Si4GeSn3 in R3m (+1.6% biaxial strain in the (0001) plane) was studied in DFT-PBEsol, where its (0001) out-of-plane strain equals -0.799 %. Within TPSS, monoclinic Hf2TaNi2Si3 in Cm, monoclinic (-0.8% equibiaxial strain in (001)) is found to have an electronic DOS in a window of about ±0.4 eV centered on the Fermi energy of 0.428 states/eV per atom. Within DFT (r2SCAN), orthorhombic BaSrHf2O6 in Imm2, orthorhombic (applied [100]–[010] shear of +1.12%) is found to have an electron effective mass m* of 0.59 m_e. tetragonal Sn2ZrTiO6 in P4mm, tetragonal was studied in DFT (LDA), where its volumetric mass density equals 6.061 g cm⁻³, its avg. NN distance rNN equals 2.017 Å, its unit-cell edge length a equals 3.905 Å, its lattice parameter c equals 8.490 Å and its ⟨d⟩ from the Sn site to its 4 NNs equals 2.376 Å. Within PBEsol+D3, 2H-SiC in P63mc, hexagonal (uniaxial [1-100] strain of +2.4%) is found to have a calculated minimum vertical band gap of 3.633 eV. In the lab, unstrained SiC (cubic, F-43m) shows a smallest direct gap of 6.0 eV (300 K). Within PET-OMat-S (machine-learned potential), orthorhombic NbW3Si8 in Immm, orthorhombic is found to have a Voigt–Reuss–Hill shear modulus of 152.3 GPa, a VRH-averaged elastic modulus E of 366.1 GPa, a Poisson's ratio νH in the Hill approximation of 0.202, a speed of sound (longitudinal, polycrystalline) of 6.877 km/s, a polycrystalline shear wave velocity of 4.204 km/s and a Debye temperature (elastic) of 574.1 K. Within GFN1-xTB (tight binding), wurtzite BAs in P63mc, hexagonal is found to have a volume per atom of 13 Å³ per atom. When BAs (F-43m) is measured, the volume is 13.63 Å³/atom (diffraction). Within DFT-PBE, tetragonal Ca2ZrTiO6 in I4/m, tetragonal is found to have a volume per atom of 12 Å³ per atom. trigonal KTlBr2 in P-3m1, trigonal was studied in DFT-PBEsol, where its calculated electronic band gap equals 3.1 eV. trigonal AlBiO4 in P3221, trigonal (at the lattice parameters of AlSbO4) was studied in DFT-PBEsol, where its electron effective mass m* equals 0.44 m_e. monoclinic MnFeB8 in P2/m, monoclinic was studied in DFT-PBE, where its formation enthalpy equals -0.2 eV atom⁻¹. Within RPBE, monoclinic In3AlN4 in Cm, monoclinic (-1.5% equibiaxial strain in (001)) is found to have an electron effective mass m* of 0.07 m_e. Within DFT (LDA), orthorhombic GeBi2SeTe3 in Imm2, orthorhombic (remark: doubtful: the gap is so narrow that the bands may be crossed or inverted) is found to have a calculated electronic band gap of 0.1 eV. Within DFT-PBE, trigonal Zn2SeTe in P3m1, trigonal is found to have an electron effective mass m* of 0.08 m_e. Within CHGNet 0.3.0+D3(BJ) (machine-learned potential), quartz (SiO2) in P3221, trigonal (uniaxial [1-100] strain of +2%) is found to have a volume per atom of 13 Å³ per atom. Experimentally, unstrained SiO2 (P3221) has a volume of 12.56 Å³/atom (298 K, diffraction). Within MS2, a free-standing 2D crystal of TaSSe (remark: doubtful) is found to have a work function φ of 5.6 eV. monoclinic In2GaAlP4 in Cm, monoclinic was studied in MACE-MPA-0 (machine-learned potential), where its volume per atom equals 24 Å³ per atom. Within DFT (r2SCAN), rhombohedral Cr6ReO12 in R-3, rhombohedral is found to have a max. atomic spin moment ms of 2.960 Bohr magnetons. triclinic BiTaO4 (at 5 GPa) was studied in r²SCAN+rVV10+SOC, where its calculated minimum vertical band gap equals 2.924 eV. In the lab, BiTaO4 (P-1) at ambient pressure shows a band gap of 3.06 eV (powder, UV-vis diffuse reflectance). Within DFT-PBEsol, hexagonal ZrN in P63/mmc, hexagonal is found to have an electronic DOS in a window of about ±0.2 eV centered on the Fermi energy of 0.372 states/eV per atom. Within MACE-MPA-0 (machine-learned potential), MgZnS2 in R3m is found to have an elastic modulus C44 of 19.38 GPa, a Poisson's ratio νH in the Hill approximation of 0.332, a speed of sound (longitudinal, polycrystalline) of 5.675 km/s, a polycrystalline shear wave velocity of 2.846 km/s and a Debye temperature (elastic) of 340.7 K. tetragonal TiMoAl6 in P4/mmm, tetragonal (+2% [001] uniaxial strain, lateral dimensions fixed) was studied in DFT (LDA) (remark: doubtful: it includes the strain energy of another functional's geometry), where its strain energy equals 15.07 meV per atom. cubic RuSi2 in Fm-3m, cubic was studied in DFT-PBE, where its softest optical mode frequency at q = 0 (negative if unstable) equals 246.2 cm⁻¹. Within DFT (r2SCAN), tetragonal CoNiSn4 in P4/nmm, tetragonal is found to have an electronic DOS in a window of about ±0.4 eV centered on the Fermi energy of 0.430 states/eV per atom.